| Crystal | Space group | System | Functional | Remark | Result | observed |
|---|---|---|---|---|---|---|
| beta-NbPt3 | - | - | DFT (PBE) | - | lattice parameter a 4.929 Å; cell parameter along the b axis 5.604 Å; c-axis lattice parameter 9.395 Å; ∠(a, c) 100.68 ° | b = 5.537 Å (on the paper's own axes) |
| CdCs2Ge3Se8 | P212121, orthorhombic | based on the r²SCAN-rVV10 crystal structure | PBE0 | - | calculated Eg^dir 3.11 eV | band gap = 2.49 eV (orthorhombic) |
| full-Heusler Ni2SnTi | - | - | optB88-vdW | - | net magnetization 0.00 μB per atom | - |
| chromium tetraphosphide | C2/c, monoclinic | - | PBE+D3 | - | lattice parameter a 5.144 Å; cell parameter along the b axis 10.631 Å; c-axis lattice parameter 5.613 Å; ∠(a, c) 110.13 ° | a = 5.191, b = 10.76, c = 5.771 Å (on the paper's own axes) |
| cubic perovskite potassium trifluoromanganate | Pm-3m, cubic | - | optB86b-vdW | - | E_form -2.70 eV/atom | - |
| Ba2YTaO6 | Fm-3m | - | r2SCAN meta-GGA | - | calculated Eg 4.00 eV | band gap = 4.6 eV (powder, diffuse reflectance) |
| Co2FeGa | Fm-3m | - | r2SCAN meta-GGA | - | μ_spin(Fe) 2.96 μB | - |
| Er-211 | Pnma, orthorhombic | - | RPBE | 4f levels left out | calculated Eg 0.87 eV | - |
| elemental chromium | Im-3m, cubic | - | PBE0 | in its own antiferromagnetic order | net magnetization 0.00 μB per atom | - |
| CsCl-type HoRh | - | - | r2SCAN+D4 | 4f moments left out | net magnetization 0.00 μB per atom | - |
| orthorhombic aluminium tungstate | - | - | LAK | without LO-TO splitting | ω_max(Γ) 1065 cm-1 | - |
| zinc-blende gallium monophosphide | F-43m, cubic | - | r2SCAN meta-GGA | - | incompressibility 87 GPa | bulk modulus = 88.7 GPa |
| MgTa2O6 | P42/mnm | - | RPBE | - | calculated Eg^dir 2.91 eV | band gap = 4.28 eV (absorption edge in optical transmission) |
| beta-magnesium molybdate | - | - | HSEsol | - | calculated Eg^dir 5.42 eV | optical gap = 4.97 eV (the energy at which the edge's Urbach tails converge, from 100 to 500 K, by optical absorption, on a single crystal) |
| MgGa2S4 | C2/c | - | RPBE | - | clamped-ion dielectric permittivity ε(∞) 5.34 | - |
| geikielite (magnesium titanium trioxide) | R-3, rhombohedral | - | HSEsol | - | highest phonon frequency as q → 0 including the nonanalytic term 841 cm-1 | - |
| rock-salt ytterbium(II) telluride | - | - | revPBE | - | atomic volume 32.5 Å^3/atom | volume = 32.31 Å³/atom (diffraction) |
| thorium(IV) oxide | Fm-3m, cubic | - | r2SCAN, corrected for spin-orbit coupling | - | E_form -4.19 eV/atom | formation enthalpy = -1226.4 kJ/mol (fluorite, 298 K, combustion calorimetry) |
| Cr5Ge3 | I4/mcm | - | B3LYP | - | E_form 0.06 eV/atom | - |
| orthorhombic samarium monoaluminate | - | - | PBE+D3 | - | lattice parameter a 5.310 Å; cell parameter along the b axis 7.488 Å; c-axis lattice parameter 5.290 Å | a = 5.29, b = 7.474, c = 5.291 Å (diffraction, on the paper's own axes) |
| GeLi2Zn | F-43m, cubic | - | r2SCAN+rVV10 | - | lattice parameter a 6.076 Å | a = 6.14 Å |
| B4Cr3 | Immm, orthorhombic | - | BEEF-vdW | - | net magnetization 0.00 μB per atom | - |
| rock-salt lithium bromide | - | - | r2SCAN+rVV10 | - | aggregate shear modulus 20.3 GPa; E (polycrystalline average) 49.7 GPa; aggregate Poisson's ratio 0.224; C11 53.8 GPa; C12 18.0 GPa; C13 18.0 GPa | shear modulus = 15.02 GPa (NaCl structure, polycrystal, 298 K, Voigt-Reuss-Hill average of single-crystal constants, from single-crystal elastic constants), Young's modulus = 37.67 GPa (NaCl structure, polycrystal, 298 K, Voigt-Reuss-Hill average of single-crystal constants, from single-crystal elastic constants), Poisson's ratio = 0.253 (rock salt, 295 K, Hill average of single-crystal elastic constants, ultrasonic pulse), C11 = 39.4 GPa (rocksalt), C12 = 18.8 GPa (rock salt, single crystal) |
| B3Ca5FO9 | Cm, monoclinic | - | r2SCAN+rVV10 | - | atomic volume 12.4 Å^3/atom | volume = 12.59 Å³/atom (diffraction) |
| InKSe2 | C2/c, monoclinic | - | rev-vdW-DF2 | - | E_form -0.90 eV/atom | - |
| carbon | Fd-3m, cubic | - | PBE0 | - | calculated Eg 6.08 eV | band gap = 5.45 eV (diamond, undoped) |
| wurtzite zinc monoxide | - | - | vdW-DF3-opt2 | - | E_form -1.58 eV/atom | formation enthalpy = -348.28 kJ/mol, or -1.8048 eV/atom (zincite, 298 K) |
| XA-type CoFe2Si | - | - | vdW-DF2 | - | E_form -0.16 eV/atom | - |
| B2 TiRu | Pm-3m | - | r2SCANh | - | lattice parameter a 3.058 Å | a = 3.06 Å (CsCl type) |
| CsO6ScSe2 | Pnma, orthorhombic | - | PBE0 | - | E_form -1.80 eV/atom | - |
| As2Na2OTi2 | I4/mmm, tetragonal | - | LAK | - | atomic volume 18.2 Å^3/atom | - |
| thulium(III) phosphate | I41/amd, tetragonal | - | HSE06 hybrid DFT | 4f levels left out | calculated Eg 8.12 eV | - |